| crystal | space group | case | theory | remark | result | measured |
|---|---|---|---|---|---|---|
| Ba2YNbO6 | Fm-3m | (110) surface, 8.9 Å film | PBEsol | - | ionization energy 5.36 eV | - |
| Al3As2P | P3m1 | (11-20) face, 4.0 Å thin film | PET-OMAD-S (machine-learned potential) | - | specific surface energy 0.73 J/m2 | - |
| GaInSSe | P3m1 | Sb substitutional on S (next to 3 Ga), dopant: Sb, 12.5% | PBE+D3(BJ) | doubtful: the moment doesn't fit the electron count, so bands are partly filled on this k-mesh | net spin magnetic moment per cell 0.561 μB; largest atomic spin magnetic moment 0.058 μB | - |
| PtS2Se2Sn | Pm | two-dimensional structure, number of layers: 1 | HSE06 | - | calculated direct gap E_g,dir 2.112 eV | - |
| Ge2Hf3 | P4/mbm | vanadium substitutional on Hf (6-fold site), on 1 of 18 sublattice sites | r2SCAN | - | density of electronic states g(E) within roughly 0.4 eV on either side of the Fermi level 0.570 states/eV per atom | - |
| FeB-type SiZr | - | (010) face, 5.7 Å thin film | PBE | - | average nearest-neighbor distance 2.553 Å; vertical distance between the film's topmost and bottommost nuclei 3.957 Å; shortest interatomic distance 2.419 Å | - |
| GaAl2P3 | P3m1 | (11-20) surface, 7.7 Å film | r2SCAN | - | ionization energy 5.89 eV | - |
| LaLiSb2 | P4/nmm | Ca substitutional on La, on 1 of 8 sublattice sites | RPBE | doubtful: it includes the strain energy of another functional's geometry | substitution energy E_sub 1.12 eV | - |
| ordered Si0.5Ge0.5 | P3m1 | As substitutional on Ge (site 2 of 6), on 1 of 18 sublattice sites | PET-OMat-S+D3(BJ) (machine-learned potential) | - | substitution energy E_sub 0.32 eV | - |
| P2W | P-6m2 | - | r2SCAN | - | Voigt–Reuss–Hill shear modulus 87.81 GPa; Young's modulus (Voigt–Reuss–Hill average) 222.7 GPa; ν_H 0.268; longitudinal sound velocity v_l (polycrystalline) 5.804 km/s; aggregate shear-wave velocity V_S 3.266 km/s; θ_D^el 424.7 K | P2W (orthorhombic Cmc2_1, Cmc21): Debye temperature 564 K (single crystal, calorimetric, heat capacity) |
| VCoSi | Pnma | - | r2SCAN | - | density of electronic states g(E) within roughly 0.4 eV on either side of the Fermi level 0.660 states/eV per atom | - |
| CuMnSe2 | R-3m | (11-20) face, 3.7 Å thin film | PBE | - | average nearest-neighbor distance 2.326 Å; vertical distance between the film's topmost and bottommost nuclei 3.245 Å; shortest interatomic distance 2.287 Å | - |
| S3SeSnTa | Pm | two-dimensional structure, layer count 2 | LDA+SOC | - | density of electronic states g(E) within roughly 0.2 eV on either side of the Fermi level 0.401 states/eV per atom | - |
| AlBN2 | R3m | O substitutional on N (site 4 of 4), on 1 of 16 sublattice sites | MACE-MPA-0 (machine-learned potential) | - | substitution energy E_sub -3.54 eV | - |
| Si4TaW | Cmmm | - | PET-OMat-S (machine-learned potential) | - | E_f -0.35 eV per atom | - |
| ordered Hf0.5Zr0.5C | P4/mmm | (110) face, 9.4 Å thin film | LDA (VWN) | - | density of electronic states g(E) within roughly 0.2 eV on either side of the Fermi level 0.186 states/eV per atom | - |